Calculated properties

| crystal | symmetry | case | functional | remark | result | experiment |
|---|---|---|---|---|---|---|
| BaSrZrRuO6 | Cm | - | MACE-MPA-0 (machine-learned potential) | - | formation energy -2.52 eV per atom | - |
| BN | - | isolated sheet | hybrid DFT (HSE06) | - | ionisation energy 6.62 eV | - |
| WMoVS$_6$ | Cm | isolated sheet, 1 layer | DFT (LDA) | - | density of electronic states g(E) within roughly 0.2 eV on either side of the Fermi level 0.411 states/eV per atom | - |
| MnPtSe$_2$S$_2$ | - | isolated sheet | DFT (LDA) | doubtful: it includes the strain energy of another functional's geometry | formation energy -0.34 eV per atom | - |
| vacancy-ordered double perovskite Cs2SnBr6 | Fm-3m | (111) surface, 18.7 Å film | HSE06@PBE | - | electron affinity (EA) 4.54 eV | - |
| H$_3$OF | Pnma | isolated sheet, 1 layer | HSE06@PBE | - | ionisation energy 10.62 eV | - |
| zinc-blende SnGe | - | - | DFT-PBE | - | average volume per atom 30.1 Å3/atom | - |
| LiC | Immm | (100) surface, 5.4 Å film | PET-OMAD-S (machine-learned potential) | - | specific surface energy 0.56 J/m2 | - |
| 2H-AlP | - | (10-10) slab, 16.7 Å film | HSE06@PBE | - | calculated band gap 2.57 eV | bulk AlP (cubic, F-43m): band gap = 2.42 eV |
| MnP-type PtSi | - | (001) slab, 8.9 Å film | rev-vdW-DF2 | - | work function 4.99 eV | PtSi (Pnma): work function = 5.4 eV (300 K) |
| Ni | Fm-3m | O$_{\mathrm{i}}^{0}$, 27-atom cell | DFT-PBE | - | density of electronic states g(E) within roughly 0.4 eV on either side of the Fermi level 1.507 states/eV per atom; spin polarization near the Fermi level -68.59 %; maximum site-projected spin moment 0.694 μ_B | - |
| CdSnO$_3$ | R32 | - | B3LYP | - | calculated largest spacing between adjacent energy levels near the Fermi level 2.293 eV; calculated energy separation between the highest filled and lowest empty states 2.293 eV | CdSnO3 (Pnma): band gap = 3.0 eV (powder) |
| layered α-LiAlO$_2$ | - | Ge$_{\mathrm{Al}}$, under +1% of biaxial strain in the (0001) plane ({111} on the underlying cubic axes), 1 in 13 | vdW-DF-C09 | - | net spin magnetisation per cell 1 μ_B; maximum site-projected spin moment 0.307 μ_B | - |
| LaScTe | P4/nmm | - | DFT-PBE | - | average volume per atom 28.1 Å3/atom | - |
| CoNiAl$_2$ | P2$_1$ | (100) slab, 13.8 Å film | DFT (LDA) | - | work function 4.60 eV | - |
| ZrGeO$_4$ | I4$_1$/a | (001) slab, 10.5 Å film | HSE06@PBE | - | calculated band gap 5.85 eV | - |